Calculated properties

When undoped TiS3 (P21/m) is measured, the band gap is 0.9 eV (77 K, photocurrent spectroscopy). At the HISS level, Ni substituting for S (site 2 of 3) in TiS3 (P21/m) (4.17% Ni) shows a calculated widest gap near the Fermi level of 1.179 eV and a calculated gap between filled and empty levels of 1.179 eV.

At the M06-HF level, monoclinic Ag₂ZnSiO₄ (#7) shows a calculated widest gap near the Fermi level of 10.02 eV and a calculated gap between filled and empty levels of 10.02 eV.

According to HSE, Ga replacing Sn in monoclinic Be₂Sn₂P₃As (#5) (substitution level 1/8) has a calculated widest gap near the Fermi level of 1.392 eV and a calculated gap between filled and empty levels of 0.000 eV.

When SiC (P63mc) is measured, the band gap is 3.3 eV (2H, indirect). According to LDA, 2H-silicon carbide (#186) has a calculated widest gap near the Fermi level of 2.146 eV and a calculated gap between filled and empty levels of 2.146 eV.

According to HSE, a neutral missing Te atom in orthorhombic BeZnSeTe (#25) (32-atom supercell) has a calculated widest gap near the Fermi level of 2.388 eV and a calculated gap between filled and empty levels of 2.388 eV.

According to GGA-PBEsol, As replacing Se (site 4 of 4) in trigonal MgZn₂Se₂Te (#156) (substitution level 1/12) has a calculated widest gap near the Fermi level of 0.711 eV and a calculated gap between filled and empty levels of 0.000 eV.

Experimentally, undoped ScVO4 (I41/amd) has an optical gap of 3.49 eV (77 K, lowest band of the luminescence excitation spectrum). According to r²SCAN, Cr substituting for V in scheelite-type ScVO4 (I41/a) (1 in 4) has a calculated widest gap near the Fermi level of 1.151 eV and a calculated gap between filled and empty levels of 0.597 eV.

At the HSE06+D3(BJ) level, a neutral missing I atom in rhombohedral HfTeHI (#160) (28-atom supercell) shows a calculated widest gap near the Fermi level of 0.790 eV, a calculated gap between filled and empty levels of 0.134 eV, a net spin moment of the cell of 0.998 μB and a largest spin moment on one atom of 0.118 μB.

At the HSE level, Y replacing Ca in cubic perovskite rubidium calcium hydride (substitution level 1/8) shows a calculated widest gap near the Fermi level of 4.047 eV and a calculated gap between filled and empty levels of 0.000 eV.

According to HSE, monoclinic MgCd₃Te₄ (#6) has a calculated widest gap near the Fermi level of 1.958 eV and a calculated gap between filled and empty levels of 1.958 eV.

According to HISS, Cr substituting for Ge (site 1 of 2) in Ge (P43212) (1 in 48) has a calculated widest gap near the Fermi level of 0.449 eV, a calculated gap between filled and empty levels of 0.449 eV, a net spin moment of the cell of 2 μB and a largest spin moment on one atom of 3.609 μB.

According to PBEsol0, a neutral missing P atom (site 1 of 6) in monoclinic GaB₂P₃ (#8) (24-atom supercell) (remark: doubtful: the cell, or its vacuum, may be too small for this result) has a calculated widest gap near the Fermi level of 1.282 eV and a calculated gap between filled and empty levels of 1.282 eV.